First-principles data

At the PET-OMat-S (machine-learned potential) level, ZnMgO2 (space group #156) shows a volume of 12 Å³ per atom.
According to MACE-MPA-0 (machine-learned potential), LaKS2 (space group #166) has a volume of 30 Å³ per atom. As measured, it has a volume of 28.79 Å³/atom (300 K, diffraction).